Simulation summary

Pb2CdI6 in P-31m, at 3 GPa | HSE06+D3 | lattice constant a: 7.517 Å | lattice constant c: 6.619 Å | density: 6.605 g/cm3 | ⟨dNN⟩: 3.021 Å | min. I–1NN distance: 2.983 Å | distance from iodine to the furthest atom in its first coordination sphere: 3.153 Å
Ti2AlRh in P4/mmm | HSE06 | volume: 15.0 Å³/atom
LaBrClI in Pm, +2.25% shear, axes [100] and [010] | LDA (VWN) | theoretical direct gap Eg,dir: 2.478 eV
ordered Hg0.25Mg0.75S0.5Te0.5 in Cm | HISS | theoretical energy band gap: 1.37 eV
ordered Sr0.5Ca0.5TiN2 in P4mm | PET-OMAD-S (machine-learned potential) | GH: 55.85 GPa | isotropic Young's modulus in the Voigt–Reuss–Hill (VRH) scheme: 147.0 GPa | single-crystal elastic constant C11: 188.6 GPa | single-crystal elastic constant C12: 150.7 GPa | single-crystal elastic constant C13: 80.34 GPa | single-crystal elastic constant C33: 206.6 GPa
Ta3Ti2CN4 in P3m1 | HSE06 | theoretical energy band gap: 0.00 eV
tricopper germanide (Cu3Ge) in Pm-3m | optB88-vdW | lowest zone-center optical phonon frequency (negative if imaginary): 119.4 cm⁻¹
2H-copper(I) aluminate in P6_3/mmc, under biaxial strain of -0.8% in the (10-10) plane | MACE-MPA-0 (machine-learned potential) | volume: 10.2 Å³/atom; vs experiment: unstrained CuAlO2 (P63/mmc): volume 9.99 Å³/atom (diffraction)